Within r2SCAN+D3(BJ), SiCl2F3I (space group Cmce, No. 64) is found to have a V/N of 22.5 Å³/atom. PtBa4 (space group Pm-3m, No. 221) was studied in DFT-PBEsol, where its V/N equals 48.4 Å³/atom. Al2SnNi4Y (space group R-3m, No. 166) was studied in DFT-PBEsol, where its V/N equals 15.2 Å³/atom. Within PET-OMAD-S (machine-learned potential), Al2Ga2B3As7 (space group R3m, No. 160) (+3% equibiaxial strain in (0001)) is found to have a V/N of 19.6 Å³/atom. Within PET-OMat-S (machine-learned potential), LiRu2Mn (space group R-3m, No. 166) (under 9 GPa) is found to have a V/N of 11.7 Å³/atom. C10H8Br2Fe (space group P21, No. 4) (under 4 GPa) was studied in rVV10, where its V/N equals 9.6 Å³/atom. In the lab, C10H8Br2Fe (P21) at ambient pressure shows a volume of 11.53 Å³/atom (100 K, diffraction). Within DFT-r2SCAN, Ga2In2BAs5 (space group I-4m2, No. 119) is found to have a V/N of 22.9 Å³/atom. Pt2Ag3Ti3 (space group R-3m, No. 166) was studied in DFT-PBEsol, where its V/N equals 15.8 Å³/atom. B6NP4As (space group P3m1, No. 156) was studied in DFT-r2SCAN, where its V/N equals 11.1 Å³/atom. ordered HgGaS1.5Te0.5 (space group Pm, No. 6) was studied in DFT (LDA), where its V/N equals 22.9 Å³/atom. Within PET-OMAD-S (machine-learned potential), Al5CuIrTi (space group P3m1, No. 156) (+2% equibiaxial strain in (0001)) is found to have a V/N of 15.7 Å³/atom. 3R-NbS2 was studied in DFT (LDA), where its V/N equals 18.0 Å³/atom. Within r2SCAN+rVV10, W4SeTe7 (space group Pm) (+2.4% uniaxial strain along [100]) is found to have a V/N of 25.6 Å³/atom. SrO4 (space group C2/c, No. 15) was studied in DFT (LDA), where its V/N equals 11.5 Å³/atom. Fe2ThSi2 (space group I4/mmm, No. 139) was studied in DFT-PBEsol, where its V/N equals 15.2 Å³/atom. GaBAs2 (space group Pmc21, No. 26) was studied in SevenNet-l3i5 (machine-learned potential), where its V/N equals 17.8 Å³/atom.